1. β-strontium cyanamide, structure relaxed at the r²SCAN level: CAM-B3LYP theoretical bandgap 7.18 eV
2. demicheleite-(Br) (bismuth sulfobromide) [Pnma, orthorhombic], based on the r²SCAN-rVV10 crystal structure: LC-ωPBE theoretical bandgap 7.11 eV; vs measured: optical gap 1.96 eV (optical absorption)
3. scheelite-type lead tungstate [I4_1/a, tetragonal], structure relaxed at the r²SCAN level: G₀W₀@r²SCAN, plus r²SCAN's shift by spin-orbit coupling theoretical bandgap 4.84 eV; vs measured: band gap 4.7 eV (thermoluminescence and photocurrent)
4. orthorhombic RbSb [P2_12_12_1, orthorhombic]: r²SCAN+rVV10 theoretical bandgap 0.84 eV; vs measured: band gap 0.88 eV
5. hexagonal nickel(II) sulfide: HSE06 theoretical bandgap 2.17 eV; vs measured: band gap 0.15 eV (hexagonal NiAs-type, low-temperature phase, single crystal, optical reflectivity)
6. rhombohedral Tl3AsSe3 (thallium arsenic selenide) [R3m, rhombohedral], based on the r²SCAN-rVV10 crystal structure: G₀W₀@r²SCAN, plus r²SCAN's shift by spin-orbit coupling theoretical bandgap 1.25 eV; vs measured: band gap 1.3 eV
7. rhombohedral sulfur: HSEsol theoretical bandgap 3.24 eV; vs measured: S (Fddd): band gap 2.6 eV (300 K)
8. trigonal Cs3Bi2Br9 (cesium bismuth bromide) [P-3m1, trigonal]: r²SCAN+D4 theoretical bandgap 2.83 eV; vs measured: optical gap 2.6 eV (trigonal layered perovskite derivative, powder, UV-vis diffuse reflectance)
9. CsCl-type ammonium chloride [P-43m, cubic]: r²SCANh theoretical bandgap 6.47 eV
10. monoclinic Mg7Si4O14(OH)2 [C2, monoclinic]: r²SCANh theoretical bandgap 6.35 eV
11. rhombohedral ReCl3 (rhenium trichloride) [R-3m, rhombohedral]: RPBE (remark: it relaxed far from the starting structure) theoretical bandgap 1.12 eV
12. CdMoTeO6 [P-421m]: r²SCAN0 theoretical bandgap 5.44 eV; vs measured: band gap 3.59 eV (tetragonal)